DFT results

MACE-MPA-0 (machine-learned potential) gives ordered Si0.5Ge0.5 [P63/mmc] a shear modulus (Hill average) of 21.51 GPa, a Young's modulus (Hill average) of 59.01 GPa, an energy relative to the P-6m2 structure of 339.3 meV/atom, a Poisson's ratio (Hill average) of 0.372, a longitudinal speed of sound in a polycrystal of 4.810 km/s and a transverse speed of sound in a polycrystal of 2.174 km/s.
GGA-PBE gives CoF4Li [P21/c] (uniaxially strained by -3% along [100]) (remark: not the ground state) a largest spin moment on one atom of 2.937 μB, an energy relative to the unstrained cell of 1.751 meV/atom and a uniaxial stress, positive in tension of -1.738 GPa. In experiments on unstrained CoF4Li (P21/c), the ordered moment is 3.62 μB (for Co, 2 K, neutron powder diffraction).
MACE-MPA-0 (machine-learned potential) predicts that Bi2Ge2SSeTe3 [Cm] (pressurized to 8 GPa) has a volume of 25.7 Å³ per atom.
PBEsol+U gives Bi2FeO6Sc [R3] (remark: doubtful) an electron effective mass of 2.49 electron masses.
revPBE gives Li2MgPb [Fm-3m] a density of states within about 0.2 eV of the Fermi level of 0.287 states/eV per atom and a mean Fermi velocity of 8.399 10⁵ m/s.
GGA-PBEsol gives Hg3Sb [Pmmm] a density of states within about 0.2 eV of the Fermi level of 0.423 states/eV per atom and a mean Fermi velocity of 9.193 10⁵ m/s.
GGA-PBEsol predicts that HfSiO4 [I-4m2] has a density of 6.674 g/cm³, a mean distance to the nearest neighbour of 1.829 Å, a lattice constant a of 3.712 Å, a lattice constant c of 9.773 Å and a mean distance from the Si site to its 6 nearest neighbours of 1.834 Å. In experiments on HfSiO4 (tetragonal, I41/amd), the density is 7 g/cm³ (298 K).
r2SCAN meta-GGA gives FeGa [Pm-3m] a density of states within about 0.2 eV of the Fermi level of 0.993 states/eV per atom, a mean Fermi velocity of 3.636 10⁵ m/s, a spin polarisation near the Fermi level of -72.78 % and a largest spin moment on one atom of 2.421 μB.